Crystal & Space group & System & Method & Remark & Result & expt. \\
\hline
LiZrRhGe & F-43m, #216 & - & vdW-DF-C09 & - & mean atomic volume 15.0 Å³ per atom & - \\
Ni9GeSb2 & P4/mmm, #123 & -3% strain applied along the [001] axis & HSE & - & calculated bandgap 0.00 eV & - \\
Ti2Nb3MoC4 & P3m1, #156 & - & rMS-RPBEl & - & ΔH_f -0.37 eV per atom & - \\
BaSrTe2O8 & P-3m1, #164 & - & HSE & - & ΔH_f -1.72 eV per atom & - \\
Ni4Cu3Zn & I4/mmm & - & MGGAC & doubtful: the average over energy may be far from the value at the Fermi level itself, and can even change the other way & average DOS within approximately ±0.2 eV of the Fermi level 1.092 states/eV per atom & - \\
Ga2CO & R-3m, #166 & lattice parameters set to Al2CO values & r²SCAN & - & average nearest-neighbour interatomic distance 1.951 Å; Ga-site bond distance averaged over the first neighbor shell 2.021 Å & - \\
C2H9N4O4P & Cc & at 3 GPa & HSE06+D3 & - & mean atomic volume 8.0 Å³ per atom & C2H9N4O4P (Cc) at ambient pressure: volume = 9.31 Å³/atom (293 K, diffraction) \\
Cd2Al2Se3Te2 & P-3m1, #164 & - & HSE06+D3 & - & mean atomic volume 27.3 Å³ per atom & - \\
strontium zirconium selenide & Pnma, #62 & +1% strain applied along the [001] axis & HSE12s & - & calculated lowest direct band-gap energy E_dir 0.856 eV & - \\
YN2 & Fm-3m, #225 & - & PBEsol+SOC & - & average DOS within approximately ±0.2 eV of the Fermi level 1.173 states/eV per atom & - \\
Cr2TaWN4 & P3m1, #156 & - & PET-OMat-S (machine-learned potential) & - & G_VRH 38.59 GPa; E_VRH 109.6 GPa; elastic stiffness c11 320.9 GPa; elastic stiffness c12 210.9 GPa; elastic stiffness c13 165.8 GPa; elastic stiffness c33 345.9 GPa & - \\
Hf3VN & Pm-3m, #221 & - & WC & - & average DOS within approximately ±0.2 eV of the Fermi level 0.774 states/eV per atom & - \\
Ag2PbSiSe2Te2 & C2, #5 & - & MACE-MPA-0 (machine-learned potential) & - & mean atomic volume 28.7 Å³ per atom & - \\
Mn2HgGa & P4/mmm & - & LDA & doubtful: it includes the strain energy of another functional's geometry & ΔH_f 0.07 eV per atom & - \\
Ca2GeO4 & Ama2 & on the lattice of Sr2GeO4 & HLE16 & - & calculated lowest direct band-gap energy E_dir 4.796 eV & - \\
Al4P3Bi & I-42m, #121 & - & SOGGA11 & - & average electron effective mass 0.21 m_e & - \\